Calculated properties

r2SCANh predicts that HgPb4S5 [R-3m] has a theoretical direct gap E_g,dir of 1.196 eV.
r2SCAN predicts that a nanosheet of S2Se2SnZr (-0.5% in-plane biaxial strain) has a theoretical direct gap E_g,dir of 0.796 eV.
r2SCANh predicts that Li4S6SiSn [P1, No. 1] (uniaxial [100] strain of +1.5%) has a theoretical direct gap E_g,dir of 3.591 eV and an optical transition energy (median) of 7.848 eV.
HSE06 gives Ag2GeTe3 [Cmc21, No. 36] a theoretical direct gap E_g,dir of 0.748 eV.
HSE06 gives CuGaSe4Sn [I-4, No. 82] (+2% (001) biaxial strain, out-of-plane dimension fixed) a theoretical direct gap E_g,dir of 1.581 eV, an elastic strain energy of 3.847 meV atom⁻¹ and an average in-plane stress (tensile positive) of 1.321 GPa.
HSE06 gives GeHfO3 [Pm-3m, No. 221] (external pressure of 3 GPa) a theoretical direct gap E_g,dir of 2.865 eV.
LC-ωPBE predicts that C9H7N3OSe [P-1] has a theoretical direct gap E_g,dir of 8.736 eV.
M06-SX gives AlAuHg2S4 [I-42m, No. 121] (keeping the AgHg2AlS4 lattice) a theoretical direct gap E_g,dir of 1.168 eV.
SCAN gives H2LiNaS2 [Pm, No. 6] a theoretical direct gap E_g,dir of 3.807 eV.
HSE06@PBE gives RbYO2 [R-3m] a theoretical direct gap E_g,dir of 5.495 eV.
HSE06 predicts that In7GaP2As6 [Pmm2] has a theoretical direct gap E_g,dir of 0.639 eV.
HSE06 predicts that BaCa5ZrO8 [Immm] has a theoretical direct gap E_g,dir of 5.056 eV.
HSE06 gives NaNbS2 [P-6m2, No. 187] a theoretical direct gap E_g,dir of 1.841 eV.
LDA gives Ge3O6Sn [R3, No. 146] a theoretical direct gap E_g,dir of 3.137 eV.
HSE06+D3 gives beta-InSe [P63/mmc, No. 194] (shear strain of +1.2% between the [1-100] and [11-20] directions) a theoretical direct gap E_g,dir of 1.270 eV, an elastic strain energy of 0.334 meV atom⁻¹ and a stress in shear of 0.285 GPa. Experimentally, unstrained InSe (P63/mmc) has a band gap of 1.34 eV (single crystal, 17 K, optical absorption edge).
MS2 predicts that Cd3MgS2Te2 [Pmm2, No. 25] has a theoretical direct gap E_g,dir of 1.104 eV.